DFT results

[PET-OMat-S (machine-learned potential)] MgPb3Se4 (Pm-3m): G_VRH = 25.86 GPa, VRH-averaged elastic modulus E = 65.95 GPa, maximum zone-centre phonon frequency ω_max of the modelled cell = 98.40 cm-1, Hill-averaged Poisson ratio = 0.275, longitudinal sound velocity vl (polycrystalline) = 3.435 km/s, vt (polycrystal) = 1.913 km/s
[PET-OMAD-S (machine-learned potential)] TaNi2 (I4/mmm): G_VRH = 71.48 GPa, VRH-averaged elastic modulus E = 192.9 GPa, elastic stiffness coefficient c11 = 264.8 GPa, elastic stiffness coefficient c12 = 230.9 GPa, elastic stiffness coefficient c13 = 132.0 GPa, elastic stiffness coefficient c33 = 407.0 GPa
[GGA-PBEsol] sinoite (disilicon dinitride oxide), at p = 4 GPa: G_VRH = 91.39 GPa, VRH-averaged elastic modulus E = 213.3 GPa, Hill-averaged Poisson ratio = 0.167, longitudinal sound velocity vl (polycrystalline) = 8.925 km/s, vt (polycrystal) = 5.644 km/s [experimental value: Si2N2O (Cmc21) at ambient pressure: shear modulus 92 GPa (ceramic, hot-pressed), Young's modulus 222 GPa (ceramic, hot pressed with 5 wt% MgO, 99% dense), Poisson's ratio 0.2 (ceramic, hot pressed with 5 wt% MgO, 99% dense)]
[GGA-PBEsol] NaInSe2 (R-3m), (0001) biaxial strain, ε = +2.4%: G_VRH = 22.50 GPa, VRH-averaged elastic modulus E = 55.95 GPa, elastic stiffness coefficient c11 = 74.81 GPa, elastic stiffness coefficient c12 = 25.98 GPa, elastic stiffness coefficient c13 = 19.81 GPa
[PET-OMat-S (machine-learned potential)] TiZrVC2 (R3m): G_VRH = 66.99 GPa, VRH-averaged elastic modulus E = 177.1 GPa, elastic stiffness coefficient c11 = 344.9 GPa, elastic stiffness coefficient c12 = 88.93 GPa, elastic stiffness coefficient c13 = 84.89 GPa, elastic stiffness coefficient c33 = 287.3 GPa
[GGA-PBEsol] rock-salt CsH (Fm-3m): G_VRH = 7.54 GPa, VRH-averaged elastic modulus E = 18.16 GPa, elastic stiffness coefficient c11 = 26.53 GPa, elastic stiffness coefficient c12 = 2.11 GPa, elastic stiffness coefficient c44 = 5.40 GPa
[GGA-PBEsol] InGaN2 (R-3m), +3% uniaxial deformation along [0001]: G_VRH = 85.98 GPa, VRH-averaged elastic modulus E = 223.1 GPa, elastic stiffness coefficient c11 = 321.8 GPa, elastic stiffness coefficient c12 = 163.4 GPa, elastic stiffness coefficient c13 = 71.06 GPa
[PET-OMAD-S (machine-learned potential)] Ta2AlB6 (R-3m): G_VRH = 162.1 GPa, VRH-averaged elastic modulus E = 396.7 GPa, maximum zone-centre phonon frequency ω_max of the modelled cell = 925.2 cm-1, Hill-averaged Poisson ratio = 0.224, longitudinal sound velocity vl (polycrystalline) = 6.957 km/s, vt (polycrystal) = 4.150 km/s
[GGA-PBEsol] indium phosphide (InP), (110) biaxial strain, ε = -2%: G_VRH = 31.79 GPa, VRH-averaged elastic modulus E = 83.45 GPa, strain energy Es = 8.214 meV/atom, ⟨σ∥⟩ (tension positive) = -2.600 GPa, Hill-averaged Poisson ratio = 0.312 [experimental value: unstrained InP (F-43m): shear modulus 34 GPa, Poisson's ratio 0.36; unstrained InP (zincblende, F-43m): Young's modulus 93.8 GPa (isotropic polycrystal average)]
[GGA-PBEsol] MoWSi4 (Cmmm): G_VRH = 195.6 GPa, VRH-averaged elastic modulus E = 455.6 GPa, isotropically averaged Drude plasma energy = 2.604 eV, ⟨ρλ⟩ (orientational average) = 48.93 10⁻¹⁶ Ω m², Hill-averaged Poisson ratio = 0.164, longitudinal sound velocity vl (polycrystalline) = 7.730 km/s
[GGA-PBEsol] ScAlN2 (R3m): G_VRH = 56.42 GPa, VRH-averaged elastic modulus E = 152.1 GPa, elastic stiffness coefficient c11 = 276.8 GPa, elastic stiffness coefficient c12 = 110.3 GPa, elastic stiffness coefficient c13 = 98.27 GPa
[PET-OMAD-S (machine-learned potential)] CdHg3S4 (P-43m): G_VRH = 14.79 GPa, VRH-averaged elastic modulus E = 40.95 GPa, maximum zone-centre phonon frequency ω_max of the modelled cell = 274.5 cm-1, alloy formation enthalpy from the F-43m parent compounds HgS and CdS = 2.313 meV/atom, Hill-averaged Poisson ratio = 0.384, longitudinal sound velocity vl (polycrystalline) = 3.365 km/s
[GGA-PBE] sodium chloride (NaCl): G_VRH = 14.71 GPa, VRH-averaged elastic modulus E = 36.81 GPa, elastic stiffness coefficient c11 = 50.32 GPa, elastic stiffness coefficient c12 = 11.89 GPa, elastic stiffness coefficient c44 = 12.28 GPa, Hill-averaged Poisson ratio = 0.252 [experimental value: shear modulus 15 GPa (halite), Young's modulus 40 GPa (rock salt), C11 49.6 GPa (single crystal, 298 K), C12 12.4 GPa (cubic, single crystal), C44 12.6 GPa (rock-salt, single crystal, 293 K), Poisson's ratio 0.252 (rock salt, 297 K, Hill average from single-crystal constants, resonance)]
[PET-OMAD-S (machine-learned potential)] B2 rhodium aluminide, at p = 1.5 GPa: G_VRH = 101.9 GPa, VRH-averaged elastic modulus E = 260.8 GPa, elastic stiffness coefficient c11 = 309.0 GPa, elastic stiffness coefficient c12 = 141.1 GPa, elastic stiffness coefficient c44 = 116.0 GPa, Hill-averaged Poisson ratio = 0.279
[GGA-PBEsol] ScGaAl2N4 (P4mm), -1% uniaxial deformation along [001]: G_VRH = 174.2 GPa, VRH-averaged elastic modulus E = 418.9 GPa, elastic stiffness coefficient c11 = 477.4 GPa, elastic stiffness coefficient c12 = 43.95 GPa, elastic stiffness coefficient c13 = 159.8 GPa
[GGA-PBEsol] rutile-type silica: G_VRH = 213.6 GPa, VRH-averaged elastic modulus E = 516.2 GPa, elastic stiffness coefficient c11 = 426.8 GPa, elastic stiffness coefficient c12 = 200.2 GPa, elastic stiffness coefficient c13 = 184.4 GPa [experimental value: shear modulus 220 GPa (stishovite), Young's modulus 536.2 GPa (stishovite), C11 453 GPa (stishovite (rutile structure), 298 K), C12 211 GPa (stishovite (rutile structure), 298 K), C13 203 GPa (stishovite (rutile structure), 298 K)]
[PET-OMAD-S (machine-learned potential)] Ba2NBr (C2/m): G_VRH = 17.15 GPa, VRH-averaged elastic modulus E = 44.67 GPa, maximum zone-centre phonon frequency ω_max of the modelled cell = 332.2 cm-1, Hill-averaged Poisson ratio = 0.302, longitudinal sound velocity vl (polycrystalline) = 3.356 km/s, vt (polycrystal) = 1.786 km/s
[GGA-PBEsol] RbO3I (R3m): G_VRH = 18.26 GPa, VRH-averaged elastic modulus E = 44.86 GPa, elastic stiffness coefficient c11 = 56.35 GPa, elastic stiffness coefficient c12 = 17.58 GPa, elastic stiffness coefficient c13 = 15.25 GPa, elastic stiffness coefficient c33 = 42.07 GPa
[AM05] CsK2P (Fm-3m): G_VRH = 8.88 GPa, VRH-averaged elastic modulus E = 22.74 GPa, elastic stiffness coefficient c11 = 26.52 GPa, elastic stiffness coefficient c12 = 12.62 GPa, elastic stiffness coefficient c44 = 10.46 GPa
[PET-MAD-S 1.6 (machine-learned potential)] AuPd2In (P-3m1): G_VRH = 34.29 GPa, VRH-averaged elastic modulus E = 94.07 GPa, elastic stiffness coefficient c11 = 136.3 GPa, elastic stiffness coefficient c12 = 99.58 GPa, elastic stiffness coefficient c13 = 109.2 GPa, elastic stiffness coefficient c33 = 237.0 GPa
[PET-OMat-S (machine-learned potential)] Ti2VCN2 (I4/mmm): G_VRH = 172.6 GPa, VRH-averaged elastic modulus E = 426.4 GPa, elastic stiffness coefficient c11 = 534.6 GPa, elastic stiffness coefficient c12 = 191.4 GPa, elastic stiffness coefficient c13 = 130.8 GPa, elastic stiffness coefficient c33 = 455.2 GPa
[PET-OMAD-S (machine-learned potential)] KYO2 (R-3m): G_VRH = 51.90 GPa, VRH-averaged elastic modulus E = 129.1 GPa, elastic stiffness coefficient c11 = 197.4 GPa, elastic stiffness coefficient c12 = 54.31 GPa, elastic stiffness coefficient c13 = 31.43 GPa, elastic stiffness coefficient c33 = 140.8 GPa
[PET-OMAD-S (machine-learned potential)] LaAuSb2 (P4/nmm): G_VRH = 29.98 GPa, VRH-averaged elastic modulus E = 78.50 GPa, elastic stiffness coefficient c11 = 112.1 GPa, elastic stiffness coefficient c12 = 52.02 GPa, elastic stiffness coefficient c13 = 48.81 GPa, elastic stiffness coefficient c33 = 95.91 GPa
[GGA-PBEsol] face-centered cubic strontium: G_VRH = 6.45 GPa, VRH-averaged elastic modulus E = 16.53 GPa, elastic stiffness coefficient c11 = 15.71 GPa, elastic stiffness coefficient c12 = 11.01 GPa, elastic stiffness coefficient c44 = 12.33 GPa, Hill-averaged Poisson ratio = 0.281 [experimental value: shear modulus 6.03 GPa (α (A1), 298 K), Young's modulus 16 GPa (fcc), C11 17 GPa (from measured phonon spectra), C12 9.9 GPa (single crystal, 298 K), C44 9.9 GPa (from measured phonon spectra), Poisson's ratio 0.284]